{"formula": "Al1 Ba1 H1 Si1", "sg": "No. 156", "case": "(10-10) plane strained biaxially by +2%", "xc": "DFT-PBE", "volume [Å³/atom]": 22}
{"formula": "AgGaTe2", "sg": "Pmn21", "experimental value": "AgGaTe2 (I-42d): volume 29.51 Å³/atom (diffraction)", "xc": "PBE+D3(BJ)", "volume [Å³/atom]": 31}
{"formula": "LuSr2VO6", "sg": "P4/mmm", "xc": "PET-MAD-S 1.6 (machine-learned potential)", "volume [Å³/atom]": 13}
{"formula": "Ge2 Hf1 N8 Si3", "sg": "No. 5", "case": "(001) plane strained biaxially by -1%", "xc": "DFT-PBEsol", "volume [Å³/atom]": 11}